Calculated properties

optB88-vdW//rev-vdW-DF2 predicts that tetragonal Nb4N5 (I4/m, no. 87) (remark: not checked against measurements) has an E_f of -1.23 eV/atom.
PBEsol on r²SCAN geometries predicts that CoSi2 (Fm-3m) has an E_f of -0.58 eV/atom. Experiment gives it a formation enthalpy of -102.9 kJ/mol, or -0.3555 eV/atom.
RPBE//rev-vdW-DF2 gives W3O8 (Pbam) (remark: not checked against measurements) an E_f of -1.94 eV/atom. As measured, W3O8 (phase not stated) has a formation enthalpy of -2270 kJ/mol.
r²SCAN+rVV10//rev-vdW-DF2 predicts that Rh5Si3 (Pbam) has an E_f of -0.78 eV/atom.
DFT-r2SCAN predicts that trigonal diniobium nitride (Nb2N) (P-31m, no. 162) has an E_f of -1.05 eV/atom. When Nb2N (P-31m) is measured, the formation enthalpy is -255.6 kJ/mol (298.15 K, combustion bomb calorimetry).
RPBE//rev-vdW-DF2 predicts that rhombohedral vanadium(III) chloride (VCl3) (R-3, no. 148) (remark: not checked against measurements; has imaginary modes; open d shells are described poorly without a U) has an E_f of -1.18 eV/atom. Experimentally, it has a formation enthalpy of -581 kJ/mol, or -1.51 eV/atom (BiI3 type).
rev-vdW-DF2 gives V8N (P42/mnm) (remark: not checked against measurements) an E_f of -0.37 eV/atom.
optB88-vdW//rev-vdW-DF2 gives antifluorite diiridium phosphide (remark: not checked against measurements) an E_f (from solid Ir and black phosphorus) of -0.32 eV/atom.
RPBE//rev-vdW-DF2 predicts that ZrBr2 (R-3) (remark: not checked against measurements; has imaginary modes; open d shells are described poorly without a U) has an E_f (from solid Zr and Br₂ gas) of -1.20 eV/atom.
rev-vdW-DF2 gives tetragonal dicobalt boride (Co2B) (I4/mcm, no. 140) (remark: not checked against measurements) an E_f of -0.24 eV/atom.
RPBE//rev-vdW-DF2 gives VP4 (C2/c) (remark: not checked against measurements) an E_f (from solid V and black phosphorus) of -0.36 eV/atom.
RPBE//rev-vdW-DF2 predicts that Cu3Al (Pmmn) has an E_f of -0.19 eV/atom. In the lab, Cu3Al (phase not stated) shows a formation enthalpy of -16.8 kcal/mol (298 K).
r²SCAN+rVV10//rev-vdW-DF2 gives L12 trinickel aluminide an E_f of -0.42 eV/atom. Experimentally, it has a formation enthalpy of -37.5 kcal/mol (L1_2).
PBEsol on rescaled r²SCAN geometries gives WSi2 (I4/mmm) an E_f of -0.45 eV/atom. In the lab, WSi2 (I4/mmm) shows a formation enthalpy of -94.1 kJ/mol (298 K).
rev-vdW-DF2 gives rutile vanadium dioxide (P42/mnm, no. 136) (remark: not checked against measurements; has imaginary modes; open d shells are described poorly without a U) an E_f of -2.52 eV/atom. Measurements on VO2 (P42/mnm) find a formation enthalpy of -713 kJ/mol (tetragonal).
RPBE//rev-vdW-DF2 gives C15 Zn2Hf (remark: not checked against measurements) an E_f of -0.20 eV/atom.